Compound, Space group, Theory, Result, experimental value
K5Au4Cd4, No. 87, DFT-r2SCAN, modulus of elasticity in shear 8 GPa; elastic modulus (E) 23 GPa, -
TlUO3, Pm-3m, DFT-r2SCAN, largest local moment 0.92 Bohr magnetons; magnetisation μ0M 0.00 T; energy by which FM order is favored over the best competing order -14 meV per magnetic atom, -
LiNbO3-type zinc metatitanate, -, Boltzmann equation in r²SCAN, "r2SCAN BTE coherent share of κ_lat at 300 K 11.00 %; κL anisotropy (max/min) at 300 K from the r²SCAN phonon BTE 1.10; worst-direction phonon thermal conductivity kph at 300 K (Boltzmann transport, r2SCAN) 5.14 W/mK; r2SCAN Boltzmann-equation mean phonon linewidth relative to frequency at 300 K 3.40 %; average κL (r2SCAN, 300 K) 5.32 W/mK", -
zinc-blende InP, F-43m, B3LYP, V/N 26.8 A^3/atom, volume = 25.03 Å³/atom (diffraction)
ZnTiNb2O8, P2, r²SCAN+rVV10, modulus of elasticity in shear 65 GPa; elastic modulus (E) 174 GPa, -
AgAl3As2Te2, P-4m2, "HSE06 with spin-orbit coupling where it matters, over all directions", electron effective mass m* 0.42 mₑ, -
AgHgAsO4(101) surface, No. 43, DFT-r2SCAN, surface energy per unit area 0.50 J/m^2, -
Cu2Mg3O2(AsO4)2, No. 2, r²SCAN+U, formation energy -1.89 eV per atom, -
MnVO3-II, -, "HSE06, on the structure from r²SCAN+U", ε_inf 6.69, -
Ti3AuN, No. 221, DFT-r2SCAN, magnetization M 0.23 μ_B/atom, -
Zn3Al2Se6, No. 146, phonons at Γ and the response to a field (r²SCAN), ε_static as supplied to AMSET 8.8; effective polar optical phonon energy 30 meV, -
In2Ga4O9, No. 165, DFT-r2SCAN, calculated band-gap energy 2.65 eV, -